Computed values

r2SCAN+rVV10 predicts that rhombohedral La3Ag(11-23) (R-3c, #167) has a specific surface energy of 0.92 J/m2.
DFT-r2SCAN gives monoclinic Li8Mg4Hg3ZnP8 (Pm, #6) a density of 4.17 g/cm³, a decomposition energy (negative if stable) of 105 meV/atom and a cohesion energy of 2.64 eV per atom.
DFT-r2SCAN predicts that monoclinic Cs3BaBiZrTe3 (P21/c, #14) (temperature: 300) has a phonon thermal conductivity κ_ph in the direction where it is highest, from the Boltzmann equation with r2SCAN at 300 K of 0.22 W m-1 K-1, an isotropic average of the lattice thermal conductivity tensor at 300 K without isotopic disorder (phonon Boltzmann equation, r2SCAN meta-GGA) of 0.20 W m-1 K-1, a r2SCAN BTE 4ph share of heat-carrying phonon scattering at T = 300 K of 19.0 %, a r2SCAN BTE mean free path Λ_50 at 50% thermal conductivity accumulation at 300 K of 4.0 nm, a r2SCAN-BTE κ_l ∥ a at 300 K of 0.20 W m-1 K-1 and a phonon thermal conductivity along b at 300 K from r²SCAN Boltzmann transport calculations of 0.20 W m-1 K-1.
DFT-r2SCAN gives hexagonal LuW2C3 (P63/mmc, #194) a magnetic moment per atom of 0.00 μB per atom.
isotropic Eliashberg theory in r2SCAN predicts that NbOsSn (F-43m) has a superconducting transition temperature from isotropic Eliashberg theory of 11.9 K.
DFT-HSE06 gives HgCd3Ga4As4S4 (Pm) a calculated VBM–CBM gap of 1.40 eV.
G0W0 from r2SCAN (with r2SCAN's spin-orbit coupling added) gives monoclinic Cs4Sn2Br3Cl9 (Cm, #8) a smallest direct bandgap in single-shot GW (G₀W₀) with spin–orbit effects of 4.78 eV and a calculated energy of the minimum direct gap above E_g in G₀W₀ with SO coupling of 0.00 eV.
r2SCAN+rVV10 predicts that chalcopyrite BeGeAs2(101) has a specific surface energy of 1.12 J/m2.
Boltzmann equation in r2SCAN+rVV10 gives K2MnV2O7 (P-421m) (temperature: 300) a mean fractional phonon linewidth at T = 300 K from r²SCAN Boltzmann transport calculations of 7.51 % and a ratio of coherence conductivity κ_c to total lattice thermal conductivity κ_L at 300 K (BTE with the r2SCAN functional) of 43.69 %.
DFT-r2SCAN gives IrTeSe (Pnma) a density of 9.75 g/cm³, a decomposition energy (negative if stable) of 18 meV/atom and a cohesion energy of 4.34 eV per atom.
r2SCAN+U gives orthorhombic Pt2TiO6 (Pnma, #62) an absolute ratio of negative- to positive-Grüneisen mode contributions to thermal expansion at 300 K, calculated with r²SCAN+U of 4 % and an average linear thermal expansion coefficient at 300 K from r2SCAN+U in the full quasi-harmonic approximation of 4.1 ppm/K.
r2SCAN+rVV10 gives BaTaO3 (Pm-3m) a ΔE_f of -3.22 eV per atom.
DFT-HSE06 predicts that monoclinic SbBO3 (Pc, #7) has a high-frequency relative permittivity of 2.94, a lowest optical phonon frequency at Γ of 50 cm^-1 and a top of the phonon spectrum at Γ with the LO–TO correction applied of 1462 cm^-1.
DFT-r2SCAN gives hexagonal Ba3GaN3 (P63/m, #176) a ΔE_f of -0.70 eV per atom.
DFT-r2SCAN predicts that triclinic BeMo3Se4 (P1, #1) has a shear modulus μ of 34.8 GPa and a Young's modulus (Y) of 87.8 GPa.
DFT-r2SCAN predicts that rhombohedral Li3MgS8 (R-3, #148) (wavelength: 633, thickness: 10) has a minimum plasma frequency over polarization directions of 1.40 eV, a ratio of the second-largest to the largest principal plasma energy of 1, an optical transmission window width above the lowest-energy plasmon of 1.05 eV, a reflectance (633 nm) of 7 %, a Q_LSP (−ε′/ε″) at 633 nm of 0.00 and a L* value of 41.
DFT-HSE06 gives rhombohedral KGa5SnP6 (R3m, #160) a magnetic moment per atom of 0.00 μB per atom.
a fit to the RPA's screening (on r2SCAN's bands) predicts that rhombohedral Sn2TeI2 (R-3m, #166) has an inverse screening radius of 1.12 Å⁻¹.
DFT-HSE06 predicts that orthorhombic OsGaP (Aea2, #41) has a calculated smallest valence-to-conduction band separation at the same k-point of 0.29 eV.
time-dependent r2SCAN gives LiAl3V2S8 (Imm2) a main peak position of the TDDFT energy-loss function of 20.5 eV.
r2SCANh predicts that B-Ta2O5 (C2/c) has a calculated VBM–CBM gap of 4.54 eV. When Ta2O5 (Amm2) is measured, the band gap is 4.0 eV (powder, diffuse reflectance).
DFT-HSE06 gives rhombohedral CsCl2F (R3m, #160) a calculated VBM–CBM gap of 4.43 eV.
Boltzmann equation in r2SCAN predicts that cubic K2Zn3Sn2Sb6 (I-43m, #217) (temperature: 300) has a BTE-calculated mean phonon thermal conductivity κ_ph at 300 K using the r²SCAN functional of 0.87 W m-1 K-1, a worst-direction phonon thermal conductivity k_ph at 300 K (Boltzmann transport, r2SCAN) of 0.87 W m-1 K-1, a ratio of κ_L in the most conductive direction to that in the least conductive at 300 K (Boltzmann transport, r²SCAN) of 1.00, a mean fractional phonon linewidth at T = 300 K from r²SCAN Boltzmann transport calculations of 2.75 % and a ratio of coherence conductivity κ_c to total lattice thermal conductivity κ_L at 300 K (BTE with the r2SCAN functional) of 16.23 %.
G0W0 from r2SCAN, with spin-orbit coupling where it matters, averaged at 300 K, over all directions gives ZnAl2S4 (Fd-3m) an average hole effective mass (G0W0) of 0.75 m₀.